First-principles data

We ran PBE+D3(BJ) on In3Se2S in No. 8 (biaxial ε∥ = +1.5%, (001) plane) and found that its longest distance from In to its first shell of neighbours is 2.800 Å and its strain normal to the (001) plane is -1.215 %.

When WSiC2 in No. 156 is calculated with optB86b-vdW, the calculated band gap is 0.00 eV.

When PbCsI2Br in No. 123 (external pressure of 1 GPa) is calculated with HSE06@PBE, the calculated smallest direct gap is 1.404 eV.

We ran PBEsol on GaSc4YN6 in No. 99 (+1% uniaxial strain parallel to [001]) and found that its lattice constant a is 3.181 Å, its lattice constant c is 13.81 Å, its density is 5.018 g/cm³, its mean distance to the nearest neighbour is 2.158 Å, its shortest distance from N to its first shell of neighbours is 2.024 Å and its longest distance from N to its first shell of neighbours is 2.548 Å.

When ZnSiO3 in No. 72 (+0.75% uniaxial strain parallel to [100]) is calculated with PET-OMat-S (machine-learned potential), the volume is 14.4 Å³/atom. In experiments on unstrained ZnSiO3 (C2/c), the volume is 11.05 Å³/atom (diffraction).

We ran CHGNet 0.3.0 (machine-learned potential) on CsScMo2O8 in P-3m1 and found that its elastic constant C44 is 7.73 GPa, its Poisson's ratio (Hill average) is 0.235, its longitudinal speed of sound in a polycrystal is 3.141 km/s, its transverse speed of sound in a polycrystal is 1.848 km/s and its elastic Debye temperature is 220.2 K.

When TiHfPb2O6 in No. 25 is calculated with SevenNet-0 (machine-learned potential), the lowest optical phonon at the zone centre (negative if imaginary) is -40.71 cm⁻¹.

When Mg2Co in No. 164 is calculated with SCAN (remark: doubtful: it includes the strain energy of another functional's geometry), the formation energy is 0.14 eV/atom.